Calculated properties

LDA (VWN) run on tetragonal Al₂NiRu (P4/mmm), biaxially strained by +1% in the (110) plane finished: density of states N(E) averaged over approximately EF ± 0.2 eV = 0.351 states/eV per atom, ⟨vF⟩ = 5.331 10⁵ m/s
DFT-PBEsol run on sudburyite (PdSb) (P6₃/mmc), biaxially strained by +1.5% in the (101̄0) plane finished: density of states N(E) averaged over approximately EF ± 0.2 eV = 0.467 states/eV per atom
DFT-PBE run on alpha-CTa₂ finished: density of states N(E) averaged over approximately EF ± 0.2 eV = 0.238 states/eV per atom
DFT-r2SCAN run on hexagonal Co₄GeNi (P6̄m2), at 5 gigapascals finished: density of states N(E) averaged over approximately EF ± 0.2 eV = 0.942 states/eV per atom, DOS spin polarization near EF = -63.36 %, largest local magnetic moment (spin contribution) = 1.883 μB
PBE+D3(BJ) run on hexagonal Br₂MoP₂W (P6̄m2) finished: density of states N(E) averaged over approximately EF ± 0.2 eV = 0.924 states/eV per atom
PBE+U run on hexagonal O₄TaW (P6̄m2) finished: density of states N(E) averaged over approximately EF ± 0.2 eV = 0.495 states/eV per atom
DFT-PBE run on BaSb2 (P21/m), +3% uniaxial strain along [010] (remark: doubtful) finished: density of states N(E) averaged over approximately EF ± 0.2 eV = 0.180 states/eV per atom
r²SCAN+rVV10 run on rhombohedral GeSi₇ (R3) finished: density of states N(E) averaged over approximately EF ± 0.2 eV = 0.078 states/eV per atom
DFT-PBE run on trigonal CuNiRu (P3m1) finished: density of states N(E) averaged over approximately EF ± 0.2 eV = 1.197 states/eV per atom, ⟨vF⟩ = 2.961 10⁵ m/s
DFT-r2SCAN run on trigonal CuS₂Zn (P3m1), biaxially strained by +2% in the (0001) plane finished: density of states N(E) averaged over approximately EF ± 0.2 eV = 0.495 states/eV per atom, ⟨vF⟩ = 3.759 10⁵ m/s, strain energy Es = 6.920 meV atom⁻¹, mean biaxial stress (tension positive) = 2.953 GPa
DFT-PBE run on cubic Co (Fm3̄m) finished: density of states N(E) averaged over approximately EF ± 0.2 eV = 1.128 states/eV per atom, ⟨vF⟩ = 3.792 10⁵ m/s, DOS spin polarization near EF = -73.42 %, largest local magnetic moment (spin contribution) = 1.647 μB [experiment: Co (cubic close-packed (fcc), nanocrystalline, Fm-3m): ordered moment 1.8 μB (film, 21.6 nm, for Co, 300 K, SQUID magnetometry)]
DFT-PBEsol run on cubic Fe₄LuY (F4̄3m) finished: density of states N(E) averaged over approximately EF ± 0.2 eV = 0.929 states/eV per atom, DOS spin polarization near EF = 10.41 %, largest local magnetic moment (spin contribution) = 1.658 μB